Calculated properties

Calculations on Ti3NbN (Pm-3m) with PET-OMat-S (machine-learned potential) yield an average volume per atom of 14.7 Å^3/atom. Calculations on tetragonal Ta₃NbW₂Mo₂ (I4mm, No. 107) with DFT (LDA) (remark: doubtful: it includes the strain energy of another functional's geometry) yield an energy of mixing ΔE_mix (reference states: Ta₂WMo and Nb₂WMo, both in space group P4/mmm) of -0.477 meV per atom. With DFT (r2SCAN), we obtain for tetragonal BaZnIn₃ (I4mm, No. 107) (remark: doubtful) a Drude ħω_p (c-axis component) of 3.917 eV and a c-axis resistivity scaling figure of merit (ρ_0λ) of 24.73 10⁻¹⁶ Ω m². Calculations on tetragonal SnSi₂ (I-4m2, No. 119) (P = 4 GPa) with DFT (r2SCAN) yield a frequency of the lowest Γ-point optical mode (negative values denote imaginary frequencies) of 65.27 cm-1, a directionally averaged lattice thermal conductivity κ_L at room temperature of 50.41 W/m-K, a 300 K lattice thermal conductivity (LTC) transverse to the c axis of 56.25 W/m-K and an isotopically pure lattice thermal conductivity κ_pure at room temperature, averaged over x, y and z of 56.46 W/m-K. With SCAN+rVV10, we obtain for trigonal KRhTe₂ (P-3m1, No. 164) an E_f of -0.74 eV/atom. Calculations on rhombohedral Ga₄AlSb₂As₃ (R3m, No. 160) with DFT-PBEsol yield an isotropic shear modulus μ (Hill approximation) of 34.42 GPa, an isotropic Young's modulus in the Voigt–Reuss–Hill (VRH) scheme of 86.67 GPa, an elastic stiffness c11 of 108.8 GPa, an elastic stiffness c12 of 37.40 GPa, an elastic stiffness c13 of 30.88 GPa and an elastic stiffness c33 of 123.6 GPa. Calculations on rhombohedral Cs₄ZnP₂ (R-3m, No. 166) ((0001) biaxial strain, ε = -0.8%) with DFT-PBEsol yield a strain energy of 0.556 meV per atom and a mean in-plane stress (negative in compression) of -0.276 GPa. With PET-MAD-S 1.6+D3(BJ) (machine-learned potential), we obtain for orthorhombic Sc₂InGaN₄ (Cmmm, No. 65) ((100) biaxial strain, ε = +3.6%) a strain energy of 39.61 meV per atom and a mean in-plane stress (negative in compression) of 15.00 GPa. Calculations on rhombohedral MgSnN₂ (R3m, No. 160) with PET-OMat-S (machine-learned potential) yield an isotropic shear modulus μ (Hill approximation) of 59.37 GPa, an isotropic Young's modulus in the Voigt–Reuss–Hill (VRH) scheme of 151.3 GPa, an elastic stiffness c11 of 216.9 GPa, an elastic stiffness c12 of 75.54 GPa, an elastic stiffness c13 of 50.12 GPa and an elastic stiffness c33 of 219.4 GPa. With mBEEF, we obtain for monoclinic V₃GaO₈ (Cm, No. 8) (ε_[010] = -3.6%, uniaxial) a maximum site-projected spin moment of 1.469 Bohr magnetons. With DFT (r2SCAN), we obtain for La3YO (Pm-3m) (at 0.5 GPa) (remark: without LO-TO splitting) a highest-frequency Γ mode without LO–TO splitting of 269 cm-1. With DFT (r2SCAN), we obtain for CuAu-I-type MnPd an average volume per atom of 15.0 Å^3/atom. Experimentally, it has a volume of 14.84 Å³/atom (diffraction). Calculations on C2H3AgClN (P21/m) with G0W0+BSE yield a ground-state direct-exciton binding energy of 1.163 eV, an E_X (lowest bright state) of 4.543 eV and a refractive index at λ = 589 nm from the Bethe–Salpeter equation of 1.835. With r2SCAN+D3(BJ), we obtain for monoclinic PtSeTe (C2/m, No. 12) a frequency of the lowest Γ-point optical mode (negative values denote imaginary frequencies) of 76.34 cm-1. Calculations on trigonal Ra₂ZnF₆ (P-3m1, No. 164) with DFT-PBEsol yield an elastic stiffness c33 of 110.8 GPa, an elastic stiffness c44 of 34.05 GPa, a VRH Poisson's ratio of 0.311, a longitudinal acoustic velocity (polycrystalline average) of 3.892 km/s, a speed of sound (shear waves, polycrystal) of 2.037 km/s and an elastic-constant Debye temperature T_D of 273.9 K. Calculations on CaS2 (C2/c) with DFT (LDA) yield an average volume per atom of 20.5 Å^3/atom. With DFT-PBEsol, we obtain for rhombohedral SnHfO₃ (R3m, No. 160) a static ε_r of 24.7. Calculations on tetragonal Ti₂SiC (P4/mmm, No. 123) (ε_[100] = +1%, uniaxial) with MS1 yield a computed E_g of 0.00 eV. Calculations on RuAl7 (Pmmm) with DFT-PBEsol yield a frequency of the lowest Γ-point optical mode (negative values denote imaginary frequencies) of 106.2 cm-1. With DFT-PBEsol, we obtain for rhombohedral CaVO₃ (R-3c, No. 167) an average volume per atom of 10.5 Å^3/atom. With LDA+SOC, we obtain for trigonal BaSi₂ a D(E) averaged from about 0.2 eV below to about 0.2 eV above E_F of 0.331 states/eV per atom and an avg. Fermi velocity v_F of 5.782 10⁵ m/s. Calculations on rhombohedral Cd₃Zn₄O₇ (R3m, No. 160) with r2SCAN+rVV10 yield an E_f of -1.41 eV/atom. With DFT (LDA), we obtain for chalcopyrite CdSnAs₂ (I-42d, No. 122) ((100) plane strained biaxially by -1.5%, remaining dimensions unchanged) a computed E_g of 0.00 eV. Measurements on unstrained CdSnAs2 (chalcopyrite, I-42d) find a band gap of 0.26 eV (0 K). Calculations on tetragonal AuIn₃P₂Se₂ (P-4m2, No. 115) with DFT (r2SCAN) yield a frequency of the lowest Γ-point optical mode (negative values denote imaginary frequencies) of -25.28 cm-1. With DFT-PBEsol, we obtain for Ir4Pd2In5Ga (I4/mmm) a D(E) averaged from about 0.4 eV below to about 0.4 eV above E_F of 0.273 states/eV per atom, an isotropic shear modulus μ (Hill approximation) of 60.24 GPa, an isotropic Young's modulus in the Voigt–Reuss–Hill (VRH) scheme of 162.7 GPa, a highest Gamma-point phonon wavenumber of the calculated cell of 213.8 cm-1, an energy of mixing ΔE_mix (reference states: Ir₂PdGa₃ and Ir₂PdIn₃, both in space group P4/mmm) of 7.555 meV per atom and a VRH Poisson's ratio of 0.350. With DFT-PBEsol, we obtain for Ca2In3GaTe8 (Pm) an elastic-constant Debye temperature T_D of 168.4 K. With BEEF-vdW, we obtain for trigonal TiMoS₃Se (P3m1, No. 156) (ε_[11-20] = +2.25%, uniaxial) an average volume per atom of 21.0 Å^3/atom. Calculations on tetragonal HfSb₂ (P4/nmm, No. 129) (shear strain of +6.75% between the [110] and [001] directions) with hybrid DFT (HSE06) yield a computed E_g of 0.00 eV. With DFT (r2SCAN), we obtain for cubic VWNbRu (F-43m, No. 216) an average volume per atom of 15.1 Å^3/atom. Calculations on monoclinic In₄SeS₃ (Cm, No. 8) with DFT (LDA) yield a m_e* of 0.10 m_0. Calculations on chalcopyrite ZnSnP₂ (I-42d, No. 122) with DFT (LDA) yield an average volume per atom of 21.6 Å^3/atom. Calculations on cubic PtCd₂ (Fm-3m, No. 225) with LDA+SOC yield an average volume per atom of 20.4 Å^3/atom.